In the lab, ZnMoO4 (P2/c) shows a highest zone-centre phonon of 878 cm⁻¹ (powder, FT-Raman). With PET-OMat-S (machine-learned potential), we obtain for ZnMoO4 (P21/c) (remark: without LO-TO splitting) a top zone-centre optical mode of 933 cm-1. Calculations on ordered Mo1.5W0.5IrCu (C222) with vdW-DF-C09 yield a computed band gap E_g of 0.0 eV. With r2SCAN meta-GGA, we obtain for HfZrAsP (P63mc) a room-temperature resistivity of 26 μΩ cm. With SCAN+rVV10, we obtain for Hf2TaCN (R3m) (on the lattice of Hf2ZrCN) a mean density of states in a window of roughly ±0.2 eV centred on E_F of 0.226 states/eV per atom. With DFT-LDA, we obtain for wurtzite-derived Zn2PN3 (-1% uniaxial strain along [100]) a computed minimum direct energy gap of 3.888 eV. With r2SCAN meta-GGA, we obtain for Cd4HgSeTe4 (I-4) (-2.4% uniaxial strain along [110]) a strain energy of 1.936 meV/atom and a uniaxial stress σ (positive in tension) of -0.741 GPa. Calculations on ordered Ga0.5Al0.5N (P4/nmm) (+4.5% shear strain between [110] and [001]) with HSE06+BSE yield a n(589 nm) with excitonic effects of 2.487. With r2SCAN+D3(BJ), we obtain for MgHgZnTe3 (Cm) a V/N of 32 Å³ per atom. Calculations on CoN (F-43m) with r2SCAN meta-GGA yield a mean density of states in a window of roughly ±0.2 eV centred on E_F of 0.720 states/eV per atom and an average electron speed at the Fermi level of 5.006 10⁵ m/s. Calculations on BaLaPd2P2 (P-3m1) (at 3 GPa) with HSE06 hybrid DFT yield a mean density of states in a window of roughly ±0.2 eV centred on E_F of 0.208 states/eV per atom. With r2SCAN meta-GGA, we obtain for ordered Cs0.25Rb0.75Te (Pm) a V/N of 42 Å³ per atom. Experiment gives Zr3N4 (Pnma) a band gap of 1.8 eV (optical absorption). Calculations on orthorhombic Zr3N4 with r2SCAN+SOC yield a computed band gap E_g of 1.4 eV.